When Bi2GeO5 (orthorhombic, Cmc21) is measured, the optical gap is 3.35 eV (powder, nanostructure, from absorption edge near 370 nm, nanosheet microflowers, UV-vis diffuse reflectance). Bi2GeO5 (space group Cmc21) was studied in r²SCAN+rVV10, where its calculated energy band gap equals 2.95 eV.
Ge2Te3 (space group C2) (scheme: MBD-FI, parts: layers) was studied in HSE06+TS (on r²SCAN's structures), where its E_exf (HSE06+TS) equals 14.5 meV/Å^2.
Within r2SCAN, CaTiPd6 (space group P4/mmm) is found to have a volume of 15.9 Å³ per atom.
Within PBEsol, with HSE06's band energies, PbCl2-type barium bromide chloride is found to have a hole transport lifetime τ_tr of 1 fs, a mobility of holes along the most favourable axis, computed using full matrix elements of 1 cm²/(V s), a magnitude of the Seebeck coefficient at a hole concentration of 10¹⁸ cm⁻³ in that model of 670 μV K⁻¹, a density of states effective mass m*_d of holes from HSE06 bands of 5.61 m_e, a weighted electron mobility μ(m*_DOS/m_e)^(3/2) of 6 cm²/(V s) and a weighted hole mobility μ(m*_DOS/m_e)^(3/2) of 8 cm²/(V s).
ScZr6N8 (space group Fm-3m) was studied in isotropic Eliashberg theory in r²SCAN, where its isotropic Eliashberg T_c equals 1.9 K.
CdBeS2 (space group I-42d) was studied in r²SCAN's bands fitted to HSE06's (with spin-orbit coupling), where its bandgap of the input band structure (HSE06 with SOC) equals 3.52 eV.
Within HSE06, Ag2HgSiTe3Se (space group P1) is found to have a calculated direct gap E_g^dir of 1.58 eV.
Experiment gives SnS (Pnma) a volume of 24.31 Å³/atom (diffraction). alpha-tin monosulfide was studied in r²SCAN+rVV10, where its volume equals 24.6 Å³ per atom.
Within r²SCANh, Hg2SnSiP4 (space group I-4) is found to have a calculated direct gap E_g^dir of 1.29 eV, a calculated fundamental gap including spin–orbit effects of 1.28 eV, a density of 6.05 g/cm^3 and an energy above the convex hull of competing phases of 8 meV per atom.
Within r2SCAN, Ca2Si5N8 (space group Cc) is found to have a high-frequency relative permittivity of 4.06, a min. optical phonon freq. of 100 cm^-1, an ω_max(Γ) with LO–TO splitting of 1135 cm^-1 and a reciprocal effective permittivity for polarons (1/ε∞ − 1/ε0) of 0.1541.
NiAs2O4 (space group P4_2/mbc) was studied in r²SCAN+U, where its net magnetization equals 0.00 μB per atom.
CsDyBeTe3 (space group Cmcm) was studied in r²SCAN+rVV10, where its density equals 5.51 g/cm^3 and its energy above the convex hull of competing phases equals 22 meV per atom.
Sc12MgCo5 (space group Immm) was studied in r2SCAN, where its bulk modulus K equals 70 GPa.
Within r²SCAN+rVV10, Th5CoSb3 (space group P6_3/mcm) is found to have a shear modulus of elasticity of 38 GPa and a Young's modulus E of 100 GPa.
Within the Boltzmann equation for a metal (on r²SCAN's electron-phonon coupling, with PBEsol's spin-orbit correction), HfTiSb (space group I4/mmm) (spin-orbit: if heavy) is found to have a r2SCAN electron-phonon resistivity at 300 K, SOC-corrected where applicable of 27.95 μΩ-cm, an intrinsic (phonon-limited) resistivity along the easy transport direction at 300 K of 21.75 μΩ-cm, a resistivity anisotropy ρ_max/ρ_min of 2.99, a r2SCAN electron mean free path at 300 K, including any spin-orbit correction of 6.5 nm, a Drude momentum relaxation time of electrons at 300 K in r2SCAN, with any spin-orbit coupling correction included of 14.4 fs and a 300 K resistivity of 8-nm-wide square nanowires from r2SCAN, corrected for spin-orbit interaction where applicable of 39.4 μΩ-cm.
Mn3Fe20B6 (space group Fm-3m) was studied in r2SCAN, where its volume equals 10.6 Å³ per atom.
KLi2P (space group Pmmn) was studied in HSE06, where its E_f equals -0.62 eV atom⁻¹.
a SrPd2As2(103) slab (space group I4/mmm) was studied in r2SCAN, where its surface energy per unit area equals 0.62 J m-2.
Zr6Mn7 (space group C2/m) was studied in r²SCAN+rVV10, where its volume equals 17.6 Å³ per atom.
Ca2Cu3SbO6 (space group R-3c) was studied in r2SCAN, where its net magnetization equals 0.00 μB per atom.
Within r2SCAN, CrB-type scandium monosilicide is found to have a minimum over directions of the phonon-limited resistivity ρ at 300 K (r2SCAN, with SOC correction if any) of 8.71 μΩ-cm.
terbium(III) selenide (Tb2Se3) (space group Pnma) was studied in r2SCAN (remark: 4f moments left out), where its net magnetization equals 0.00 μB per atom.
K2ZrTe3 (space group P2_1/c) was studied in AMSET without the carriers' screening of phonons (r²SCAN's bands fitted to HSE06's, with spin-orbit coupling), where its μ_e (AMSET, 600 K) equals 10 cm²/(V s), its maximum n-type power factor at 600 K (AMSET) equals 5.6 μW/(cm K²), its AMSET-predicted Seebeck coefficient α at 600 K for 10¹⁹ cm⁻³ electron doping equals -390 μV K⁻¹, its zT_max (n-type, 600 K, assumed κ_lat) equals 0.29, its electron mobility μ_e at 600 K along the second-highest-mobility axis (AMSET) equals 2 cm²/(V s) and its intrinsic electron–polar-phonon scattering rate at 600 K equals 299.6 per ps.
YRhIn2 (space group Cmcm) (spin-unpolarized) was studied in r²SCAN+rVV10, where its E_f equals -0.73 eV atom⁻¹.